Calculations on an iron-for-chromium substitution (site 2 of 2) in CrRbCl$_{3}$ in C2/c (sublattice concentration 1/8) with HSE06 hybrid DFT (remark: not the ground state) yield a theoretical largest spacing between adjacent energy levels near the Fermi level of 3.324 eV, a theoretical energy gap between occupied and unoccupied states of 3.324 eV, a net spin magnetic moment per cell of 32 Bohr magnetons and a largest atomic spin magnetic moment of 3.674 Bohr magnetons.
With DFT (PBEsol), we obtain for a neutral Sn-on-Ti antisite in a sheet of SnTiO3 (30-atom cell) a theoretical largest spacing between adjacent energy levels near the Fermi level of 2.220 eV and a theoretical energy gap between occupied and unoccupied states of 2.220 eV.
Calculations on a substitutional tellurium impurity in diamond-cubic Ge (sublattice concentration 1/32) with HSE06 hybrid DFT yield a theoretical largest spacing between adjacent energy levels near the Fermi level of 0.284 eV and a theoretical energy gap between occupied and unoccupied states of 0.000 eV.
Calculations on a neutral missing gallium atom in Ga$_{2}$Mg$_{2}$S$_{5}$ in P$\bar{3}$m1 (36-atom supercell) with B1WC (remark: doubtful: the moment doesn't fit the electron count, so bands are partly filled on this k-mesh) yield a theoretical largest spacing between adjacent energy levels near the Fermi level of 0.710 eV, a theoretical energy gap between occupied and unoccupied states of 0.000 eV, a net spin magnetic moment per cell of 1.5 Bohr magnetons and a largest atomic spin magnetic moment of 0.484 Bohr magnetons.
In the lab, undoped ZnCu2SiS4 (α) shows a band gap of 3.0 eV (approximate value). With r²SCANh, we obtain for a bromine-for-sulfur substitution (site 2 of 4) in ZnCu$_{2}$SiS$_{4}$ in Pc (sublattice concentration 1/16) a theoretical largest spacing between adjacent energy levels near the Fermi level of 1.407 eV, a theoretical energy gap between occupied and unoccupied states of 1.407 eV, a net spin magnetic moment per cell of 1 Bohr magnetons and a largest atomic spin magnetic moment of 0.283 Bohr magnetons.
Calculations on In$_{2}$SiO$_{5}$ in P$\bar{1}$ with HSE06 hybrid DFT yield a theoretical largest spacing between adjacent energy levels near the Fermi level of 4.109 eV and a theoretical energy gap between occupied and unoccupied states of 4.109 eV.
Calculations on YSc2In3N6 in Pmm2 with HSE06 hybrid DFT yield a theoretical largest spacing between adjacent energy levels near the Fermi level of 2.364 eV and a theoretical energy gap between occupied and unoccupied states of 2.364 eV.
With r²SCAN+D3(BJ), we obtain for ordered Mg$_{0.75}$Hg$_{0.25}$S in P$\bar{4}$3m a theoretical largest spacing between adjacent energy levels near the Fermi level of 2.452 eV and a theoretical energy gap between occupied and unoccupied states of 2.452 eV.
Experiment gives undoped Li2O (Fm-3m) an optical gap of 6.6 eV (optical absorption). With r2SCAN meta-GGA, we obtain for a nickel-for-lithium substitution (3-fold site) in Li$_{2}$O in Pnma (sublattice concentration 1/32) a theoretical largest spacing between adjacent energy levels near the Fermi level of 1.666 eV and a theoretical energy gap between occupied and unoccupied states of 1.666 eV.
Measurements on TiO2 (Pbcn) find a band gap of 3.18 eV (powder, nanostructure, valence-loss EELS and UV-VIS diffuse reflectance). With PBE0, we obtain for TiO$_{2}$-II a theoretical largest spacing between adjacent energy levels near the Fermi level of 5.001 eV and a theoretical energy gap between occupied and unoccupied states of 5.001 eV.
With HSE06 hybrid DFT, we obtain for monoclinic TaLaO$_{4}$ a theoretical largest spacing between adjacent energy levels near the Fermi level of 5.098 eV and a theoretical energy gap between occupied and unoccupied states of 5.098 eV.
Calculations on a selenium-for-iodine substitution (next to 2 Ga, 3 K and 1 Na) in GaNaK$_{2}$I$_{4}$ in P2/m (6.25% Se doping) with optB88-vdW (remark: doubtful: the cell's symmetry or starting geometry may have kept it from a lower structure) yield a theoretical largest spacing between adjacent energy levels near the Fermi level of 2.502 eV and a theoretical energy gap between occupied and unoccupied states of 0.141 eV.